Calculated properties

Cs1 Sn1 (C2/c, #15), temperature: 300, doping: 20
functional: r2SCAN's bands with HSE06's correction to the gap (without spin-orbit coupling)
calculated bandgap used in the calculation (negative if the bands overlap): 1.49 eV

CuSO4 (P4/n), double counting: following, kelvin: 600
functional: PBEsol+DMFT at 600 K, paramagnetic
largest persistent on-site moment along one axis in the paramagnetic DMFT solution: 0.9 μB
largest instantaneous local magnetic moment along one axis from DMFT: 0.94 μB

Cd3 Se2 Te2 Zn1 (P21, #4)
functional: r²SCAN
magnetization M: 0.00 μ_B/atom

LiSO3F (C2/m)
functional: r2SCAN+rVV10
E_exfol: 15.0 meV/Å²

Cl1 Hg1 (Immm, #71)
functional: r2SCAN+rVV10
volume per atom: 26.8 Å3/atom
experimental value: Cl1 Hg1 (I4/mmm): volume = 27.35 Å³/atom (diffraction)

NaNO (P-1)
functional: r2SCANh
formation energy: -0.78 eV atom⁻¹

O6 Pa2 Sr1 (P63/mcm, #193)
functional: HSE
calculated band gap: 4.96 eV

VMoO5F (Pm)
functional: r2SCAN+rVV10
shear modulus of elasticity: 38 GPa
elastic modulus: 91 GPa

FeTiF8 (C2/m), element: Li
functional: r2SCAN+U
average binding energy of interstitial Li: 6.64 eV atom⁻¹
average open-circuit voltage (OCV) for Li insertion: 6.64 V
volumetric swelling on lithium uptake: 28.2 %
lithium atoms accommodated per host formula unit: 1
energy of the Li-filled structure relative to competing phases: 53 meV per atom

As4 Cu4 Sr3 (Immm, #71)
functional: r²SCAN
magnetization M: 0.00 μ_B/atom

Cl1 I1 Pb1 (Amm2, #38)
functional: r2SCAN+rVV10
magnetization M: 0.00 μ_B/atom

H6 La1 Li1 Sr1 (I4mm, #107)
functional: r2SCANh
calculated minimum direct band gap: 2.83 eV
theoretical density: 4.01 g/cm^3
energy relative to competing phases: 20 meV per atom

Eu1 N5 Ta3 (Cmcm, #63)
functional: r²SCAN
calculated band gap: 0.00 eV

Ca2 Fe2 Ir1 O8 (C2, #5)
functional: r²SCAN
largest atomic magnetic moment: 3.81 μB
saturation magnetization: 0.00 T
FM stabilisation energy against the most favourable competing order: -21 meV per magnetic atom

SrPtH2 (R-3m)
functional: HSE
calculated minimum direct band gap: 1.87 eV
theoretical density: 6.96 g/cm^3
energy relative to competing phases: 44 meV per atom

La2ZnSiO6 (R-3)
functional: PBE0
formation energy: -3.00 eV atom⁻¹

Sc2Pt (I4/mcm)
functional: GGA-PBE
formation energy: -0.87 eV atom⁻¹

B1 Ba1 Bi1 S4 (C2/m, #12)
functional: GGA-PBE
theoretical density: 4.43 g/cm^3
energy relative to competing phases: 7 meV per atom
E_coh per atom: 4.23 eV atom⁻¹

Au1 H3 Na2 (R-3m, #166)
functional: GGA-PBE
calculated band gap: 1.82 eV

Ba1 Co2 O4 Sr1 (I-4, #82)
functional: r2SCAN+U
volume per atom: 14.9 Å3/atom

H2 O2 Pb1 (Fdd2, #43)
functional: HSE
calculated minimum direct band gap: 4.70 eV

Ba2 O1 Tl1 (Cmme, #67)
functional: GGA-PBE
volume per atom: 38.8 Å3/atom

O1 Rb2 (R-3m, #166)
functional: r2SCAN+rVV10
magnetization M: 0.00 μ_B/atom

F1 Li7 N2 (Cmmm, #65)
functional: r²SCAN
calculated band gap: 2.54 eV

BaV3Sb5 (Cmmm)
functional: r²SCAN
theoretical density: 6.31 g/cm^3
E_coh per atom: 3.61 eV atom⁻¹
total DOS at the Fermi energy: 0.32 per eV per atom

Co1 O6 Sr2 Ti1 (Fm-3m, #225)
functional: r2SCAN+U
formation energy: -2.66 eV atom⁻¹

Ag2 F7 Ti1 (P21, #4), element: Ag
functional: PBEsol+U+V (U and V by linear response)
maximum atomic moment m_max within PBEsol+U+V: 0.54 μB

hexagonal CsCdBr3
functional: GGA-PBE
formation energy: -1.29 eV atom⁻¹
experimental value: formation enthalpy = -743 kJ/mol (powder, 298.1 K, solution calorimetry)

K4PbO3 (P21)
functional: r²SCAN
volume per atom: 21.5 Å3/atom
experimental value: K4PbO3 (Pbca): volume = 21.81 Å³/atom (diffraction)

Na1 O6 Os1 Si1 (P312, #149)
functional: r²SCAN
theoretical density: 5.27 g/cm^3
energy relative to competing phases: 152 meV per atom
E_coh per atom: 5.19 eV atom⁻¹

cubic Be3N2
functional: diffusion Monte Carlo on cohesion (with LDA's fixed nodes, against r2SCAN)
ΔE_coh (DMC − DFT): -0.26 eV atom⁻¹

Au1 Rb1 (Fm-3m, #225)
functional: HSEsol
formation energy: -0.05 eV atom⁻¹